Simulation summary

Q: What does r²SCAN give for BaIrAl3 in Pm-3m, No. 221?
A: The calculated band gap in the presence of spin-orbit coupling is 0.00 eV.

Q: What does HSE give for lanthanum tungsten nitride in P4/mbm, No. 127?
A: The calculated band gap in the presence of spin-orbit coupling is 0.00 eV.
In the lab, LaWN3 (R3c) shows a band gap of 1.2 eV (powder).

Task: estimate the r²SCAN result for YPdSn2 in P4/nmm, No. 129.
Answer: calculated band gap in the presence of spin-orbit coupling 0.00 eV

Task: estimate the r²SCAN result for TaNi2Cu in I4/mmm, No. 139.
Answer: calculated band gap in the presence of spin-orbit coupling 0.00 eV